Simulation summary

[HSE06] BaGeTeO6 (P-6c2): theoretical min. direct gap = 5.26 eV
[HSE06] Ga₂SnO₄ (Ama2): theoretical min. direct gap = 4.25 eV, theoretical energy gap including spin-orbit interaction = 4.14 eV, calculated density = 5.05 g/cm³, energy above the lowest-energy combination of other phases = 51 meV/atom
[HSE06] K2ZnGeH(SH)S3 (P-1): theoretical min. direct gap = 4.12 eV, theoretical energy gap including spin-orbit interaction = 4.11 eV
[r2SCAN+U] LaMnSbO₆ (P312): theoretical min. direct gap = 3.07 eV
[HSE06] Zn₂TaN₃ (Cmc2₁): theoretical min. direct gap = 3.58 eV, theoretical energy gap including spin-orbit interaction = 3.45 eV [measured: Zn2TaN3 (alloy, P63mc): band gap 2.4 eV (film, UV-Vis absorption)]
[HSE06] tetragonal LiYF₄: theoretical min. direct gap = 10.29 eV, theoretical energy gap including spin-orbit interaction = 10.28 eV, calculated density = 3.97 g/cm³, energy above the lowest-energy combination of other phases = -31 meV/atom [measured: band gap 10.48 eV, band gap 10.3 eV (scheelite, single crystal), density 3.95 g/cm³ (scheelite, single crystal)]
[HSE06] Dy₂HfO₅ (Cmcm) (remark: 4f levels left out): theoretical min. direct gap = 5.82 eV
[HSE06+D3] Pb₃Bi₂Se₆ (R3̄m): theoretical min. direct gap = 0.68 eV, theoretical energy gap including spin-orbit interaction = 0.00 eV, calculated density = 8.29 g/cm³, energy above the lowest-energy combination of other phases = 4 meV/atom